First-principles data

2H-tungsten disulphide, As(S) defect, +3% biaxial strain in the (0001) plane, 1/16 doping by optB88-vdW (remark: doubtful) → calculated widest band gap in the vicinity of the Fermi level 0.283 eV [observed: WS2 (layered van der Waals crystal, P63/mmc): band gap 1.4 eV (300 K, ionic liquid-gated ambipolar transistor transfer curves)]
rock-salt aluminum nitride, neutral O(i) defect, supercell size: 32 atoms by RPBE → calculated widest band gap in the vicinity of the Fermi level 4.413 eV, calculated E_LUMO − E_HOMO 4.413 eV [observed: undoped AlN (2H, P63mc): band gap 6.2 eV (direct)]
Al9Sc9SN17 (P31m) by HSE06 → calculated widest band gap in the vicinity of the Fermi level 3.300 eV, calculated E_LUMO − E_HOMO 0.000 eV, maximum atom-resolved spin moment 0.183 μ_B
Hf3Ge3N8 (Imm2), C(N) defect (next to 2 Ge and 2 Hf), 3.12% C doping by r2SCAN → calculated widest band gap in the vicinity of the Fermi level 0.936 eV, calculated E_LUMO − E_HOMO 0.936 eV
Mo3S4Se2, sheet by HSE06@PBE → calculated widest band gap in the vicinity of the Fermi level 2.246 eV, calculated E_LUMO − E_HOMO 2.246 eV
ScSi2NbO8 (I-4m2), neutral Nb(Si) defect (site 2 of 2), supercell size: 36 atoms by r2SCAN → calculated widest band gap in the vicinity of the Fermi level 3.314 eV, calculated E_LUMO − E_HOMO 0.000 eV
silicon dioxide (Pna2_1), neutral V(O) defect (site 1 of 2), supercell size: 24 atoms by HSEsol → calculated widest band gap in the vicinity of the Fermi level 6.860 eV, calculated E_LUMO − E_HOMO 6.860 eV [observed: undoped SiO2 (quartz, P3121): band gap 9.0 eV (approximate)]
ordered Ge1.5Si1.5N4 (P-6), C(N) defect (next to 1 Ge and 2 Si), 6.25% C doping by HSE06@PBE → calculated widest band gap in the vicinity of the Fermi level 2.181 eV, calculated E_LUMO − E_HOMO 2.021 eV, total magnetization of the cell 1 μ_B, maximum atom-resolved spin moment 0.234 μ_B